{"compound": "trigonal InAl3N3As", "space_group": "P3m1, No. 156", "method": "DFT-PBEsol", "volume [Å³/atom]": 14.2}
{"compound": "trigonal ScGe2SbTe5", "space_group": "P3m1, No. 156", "system": "-1.5% biaxial strain in the (0001) plane", "method": "rev-vdW-DF2", "volume [Å³/atom]": 28.6}
{"compound": "cubic Sr2NiNbO6", "space_group": "Fm-3m, No. 225", "method": "PBE+U", "volume [Å³/atom]": 12.7}
{"compound": "tetragonal Zr2GeSiO8", "space_group": "I-4, No. 82", "system": "-1.2% uniaxial strain along [001]", "method": "DFT-PBEsol", "volume [Å³/atom]": 10.0}
{"compound": "diopside (CaMgSi2O6)", "space_group": "C2/c, No. 15", "method": "DFT-PBE", "volume [Å³/atom]": 11.4, "observed": "volume 10.98 Å³/atom (diffraction)"}
{"compound": "eta2-AlCu", "space_group": "C2/m, No. 12", "method": "DFT-PBEsol", "volume [Å³/atom]": 13.6, "observed": "volume 14.03 Å³/atom (diffraction)"}
{"compound": "1T-TiSe2", "system": "-2% biaxial strain in the (0001) plane", "method": "r2SCAN+D3(BJ)", "volume [Å³/atom]": 21.2, "observed": "unstrained TiSe2 (P-3m1): volume 21.60 Å³/atom (diffraction)"}
{"compound": "tetragonal TaRuCoAl", "space_group": "P4mm, No. 99", "system": "at 6 GPa", "method": "DFT-PBEsol", "volume [Å³/atom]": 13.3}
{"compound": "tetragonal IrRh4Al5", "space_group": "P4/m, No. 83", "method": "PET-OMat-S (machine-learned potential)", "volume [Å³/atom]": 13.5}
{"compound": "CsNaCd8Bi6", "space_group": "Pmmm", "method": "DFT-PBE", "volume [Å³/atom]": 33.6}
{"compound": "rutile HfO2", "space_group": "P42/mnm", "system": "+1.6% biaxial strain in the (001) plane", "method": "DFT (LDA)", "volume [Å³/atom]": 12.4, "observed": "unstrained HfO2 (P21/c): volume 11.53 Å³/atom (diffraction)"}
{"compound": "orthorhombic CsYHgSe3", "space_group": "Cmcm, No. 63", "system": "-1% biaxial strain in the (001) plane", "method": "DFT-PBEsol", "volume [Å³/atom]": 30.0, "observed": "unstrained CsYHgSe3 (Cmcm): volume 30.65 Å³/atom (153 K, diffraction)"}
{"compound": "LaAlO3", "space_group": "R-3", "system": "at 4.5 GPa", "method": "DFT-PBEsol", "volume [Å³/atom]": 11.9, "observed": "LaAlO3 (Pm-3m) at ambient pressure: volume 11.08 Å³/atom (diffraction)"}
{"compound": "Sn3GeO8", "space_group": "C2/m", "method": "DFT-PBEsol", "volume [Å³/atom]": 11.5}
{"compound": "3C-GaP", "method": "DFT-PBE", "volume [Å³/atom]": 21.0, "observed": "volume 20.24 Å³/atom (diffraction)"}
{"compound": "tetragonal SrInVO4", "space_group": "I4mm, No. 107", "method": "DFT (r2SCAN)", "remark": "doubtful: the cells may be in different spin or electronic states, so their differences needn't come from the stated change", "volume [Å³/atom]": 13.1}
{"compound": "AgI", "space_group": "Fm-3m", "system": "+0.8% biaxial strain in the (001) plane", "method": "DFT-PBEsol", "volume [Å³/atom]": 27.0, "observed": "unstrained AgI (P6mm): volume 34.45 Å³/atom (diffraction)"}
{"compound": "rhombohedral KLiTaNbO6", "space_group": "R3, No. 146", "method": "MACE-MPA-0 (machine-learned potential)", "volume [Å³/atom]": 12.9}
{"compound": "Li2TaNbO6", "space_group": "C2/m", "method": "DFT-PBE", "volume [Å³/atom]": 12.6}
{"compound": "orthorhombic NbW2ReS8", "space_group": "Pmm2, No. 25", "method": "GFN1-xTB (tight binding)", "remark": "doubtful: it relaxed to a cell whose proportions differ from the given one's by over 8%", "volume [Å³/atom]": 16.7}
{"compound": "orthorhombic ordered Zr0.25Hf0.75O2", "space_group": "Cmmm, No. 65", "method": "MACE-MPA-0 (machine-learned potential)", "volume [Å³/atom]": 12.9}
{"compound": "monoclinic Zr5Te2Se2", "space_group": "C2/m, No. 12", "method": "MACE-MPA-0 (machine-learned potential)", "volume [Å³/atom]": 23.9}
{"compound": "tetragonal Nb2Cu", "space_group": "P4/mmm, No. 123", "method": "revPBE", "volume [Å³/atom]": 18.5}
{"compound": "trigonal ZrHf2SSe5", "space_group": "P3m1, No. 156", "system": "+1% uniaxial strain along [0001]", "method": "r2SCAN+rVV10", "volume [Å³/atom]": 25.1}
{"compound": "monoclinic SnGeSi10", "space_group": "Cm, No. 8", "method": "GFN1-xTB (tight binding)", "volume [Å³/atom]": 22.8}
{"compound": "rhombohedral ordered Sc0.8In0.2N", "space_group": "R-3m, No. 166", "system": "+1.5% uniaxial strain along [11-20]", "method": "PET-MAD-S 1.6 (machine-learned potential)", "volume [Å³/atom]": 11.6}
{"compound": "HfZr2SnS8", "space_group": "I-4", "method": "PET-MAD-S 1.6 (machine-learned potential)", "volume [Å³/atom]": 21.0}
{"compound": "cubic Rb2S", "method": "DFT-PBE", "volume [Å³/atom]": 39.6, "observed": "volume 37.31 Å³/atom (diffraction)"}
{"compound": "monoclinic MoTi2NbN4", "space_group": "P2/m, No. 10", "method": "DFT-PBEsol", "volume [Å³/atom]": 9.7}
{"compound": "cubic Li2PdIn", "space_group": "F-43m, No. 216", "method": "SevenNet-l3i5 (machine-learned potential)", "volume [Å³/atom]": 16.5}
{"compound": "BaPbSn2O6", "space_group": "P4/mmm", "system": "-1.6% biaxial strain in the (001) plane", "method": "SevenNet-0 (machine-learned potential)", "volume [Å³/atom]": 14.1}
{"compound": "PtSn4", "space_group": "Ccce", "system": "-0.75% biaxial strain in the (001) plane", "method": "DFT (LDA)", "volume [Å³/atom]": 22.7, "observed": "unstrained PtSn4 (Ccce): volume 23.39 Å³/atom (diffraction)"}